With r2SCAN, we obtain for BaSeF in C2/m, monoclinic a cell volume per atom of 24.6 A^3/atom.

With r2SCAN, we obtain for PrCoGe in P4/nmm a cell volume per atom of 20.5 A^3/atom. Experiment gives PrCoGe (P4/nmm) a volume of 19.67 Å³/atom (diffraction).

Calculations on Nd4ZnSe3 in I4/mmm with r2SCAN yield a cell volume per atom of 26.9 A^3/atom.

Calculations on PbY2O2 in I4/mmm with r2SCAN+rVV10 yield a cell volume per atom of 20.4 A^3/atom.

Calculations on V4CaO6 in Cmcm, orthorhombic with r2SCAN yield a cell volume per atom of 10.3 A^3/atom.

With HSEsol, we obtain for ZnSiAsP in I212121, orthorhombic a cell volume per atom of 19.8 A^3/atom.

With r2SCAN+rVV10, we obtain for Ga2S in P-3m1, trigonal a cell volume per atom of 18.4 A^3/atom.

With r2SCAN, we obtain for K3DyV2O8 in P-3m1 a cell volume per atom of 16.3 A^3/atom. In the lab, it shows a volume of 16.38 Å³/atom (293 K, diffraction).

Calculations on Al2CaO4 in P21/m, monoclinic with r2SCAN yield a cell volume per atom of 10.3 A^3/atom. Measurements on Al2CaO4 (P21/c) find a volume of 12.76 Å³/atom (diffraction).

With r2SCAN+rVV10, we obtain for ZrTi2Bi in Cmcm a cell volume per atom of 20.7 A^3/atom.

Calculations on In2Mg2Te5 in P-3m1, trigonal with r2SCAN+rVV10 yield a cell volume per atom of 32.3 A^3/atom.

With HSE06+D3, we obtain for ordered SnTe0.25Se0.75 in Pm, monoclinic a cell volume per atom of 26.6 A^3/atom.

With r2SCAN, we obtain for MnPdO4 in P2/m a cell volume per atom of 9.8 A^3/atom.

With r2SCAN, we obtain for Sn3Hg3Th2 in Pmmm, orthorhombic a cell volume per atom of 26.1 A^3/atom.

With r2SCAN, we obtain for Cs2GeTe4 in Pnma, orthorhombic a cell volume per atom of 41.6 A^3/atom.

With r2SCAN, we obtain for RuNiCaB2 in Fdd2, orthorhombic a cell volume per atom of 13.4 A^3/atom.

Calculations on SnPdSc in P-62c, hexagonal with r2SCAN yield a cell volume per atom of 19.4 A^3/atom.

With r2SCAN, we obtain for SrMn4O8 in C2/m a cell volume per atom of 13.7 A^3/atom.

With r2SCAN, we obtain for Co2SiO4 in Pnma a cell volume per atom of 10.4 A^3/atom. As measured, it has a volume of 10.56 Å³/atom (diffraction).

With HSE06, we obtain for V2HfO7 in Pa-3, cubic a cell volume per atom of 17.4 A^3/atom. Experiment gives it a volume of 16.77 Å³/atom (diffraction).

With r2SCANh, we obtain for TiMgN2 in R-3m, rhombohedral a cell volume per atom of 9.7 A^3/atom.

With r2SCAN, we obtain for RuCoSe4 in P21/c, monoclinic a cell volume per atom of 17.5 A^3/atom.

Calculations on K2AgP in Cmcm with r2SCAN yield a cell volume per atom of 28.1 A^3/atom. In experiments on it, the volume is 28.14 Å³/atom (diffraction).

Calculations on Lu3Os in Pnma with r2SCAN yield a cell volume per atom of 24.3 A^3/atom.